When BeTe (F-43m) (+1.2% biaxial strain in the (110) plane) is calculated with PET-MAD-S 1.6 (machine-learned potential), the volume is 23.1 Å³ per atom. We ran GFN1-xTB (tight binding) on zinc-blende BeSe (F-43m) and found that its volume is 17.0 Å³ per atom. When AlBN$_{2}$ (P-4m2, no. 115) is calculated with PET-OMat-S+D3(BJ) (machine-learned potential), the volume is 8.1 Å³ per atom. We ran DFT (PBE) on GeSi$_{3}$ (P3m1, no. 156) (-3% biaxial strain parallel to (0001)) and found that its volume is 20.2 Å³ per atom. As measured, BAs (F-43m) has a volume of 13.63 Å³/atom (diffraction). We ran DFT (PBE) on cubic BAs and found that its volume is 14.0 Å³ per atom. Measurements on unstrained AuIn2 (Fm-3m) find a volume of 22.91 Å³/atom (diffraction). When AuIn2 (Fm-3m) (-0.5% uniaxial strain along [001]) is calculated with SevenNet-0 (machine-learned potential), the volume is 24.9 Å³ per atom. When KRbF$_{2}$ (P4/mmm, no. 123) is calculated with PET-OMAD-S (machine-learned potential), the volume is 20.6 Å³ per atom. When unstrained ZnS (F-43m) is measured, the volume is 19.84 Å³/atom (diffraction). When zinc-blende ZnS (F-43m) (+2% uniaxial strain along [110]) is calculated with r2SCAN meta-GGA, the volume is 19.7 Å³ per atom. Measurements on K2Se (Fm-3m) find a volume of 37.69 Å³/atom (diffraction). When antifluorite K2Se (Fm-3m) is calculated with DFT-LDA, the volume is 34.5 Å³ per atom. We ran DFT (PBEsol) on SiGe (R-3m, no. 166) and found that its volume is 21.3 Å³ per atom. Experiment gives TiNiSn (F-43m) a volume of 17.47 Å³/atom (diffraction). We ran DFT (PBEsol) on half-Heusler TiNiSn (F-43m) and found that its volume is 16.8 Å³ per atom. When unstrained ZnO (P63mc) is measured, the volume is 11.90 Å³/atom (293 K, diffraction). When ZnO (F-43m, no. 216) (+1.5% biaxial strain parallel to (001)) is calculated with DFT (PBE), the volume is 12.4 Å³ per atom. As measured, CsCdBr3 (Pm-3m) has a volume of 30.28 Å³/atom (diffraction). When cubic perovskite CsCdBr3 (Pm-3m) is calculated with SCAN, the volume is 33.7 Å³ per atom. In the lab, LaTe (Fm-3m) shows a volume of 33.11 Å³/atom (diffraction). We ran DFT (PBE) on rock-salt LaTe and found that its volume is 34.1 Å³ per atom. When Sc$_{2}$Ni$_{3}$S$_{2}$ (R-3m, no. 166) is calculated with DFT (PBE), the volume is 15.2 Å³ per atom. In experiments on unstrained TiPbO3 (P4mm), the volume is 12.66 Å³/atom (90 K, diffraction). We ran PET-OMat-S (machine-learned potential) on tetragonal TiPbO$_{3}$ (P4mm, no. 99) (-3% biaxial strain parallel to (001)) and found that its volume is 13.9 Å³ per atom.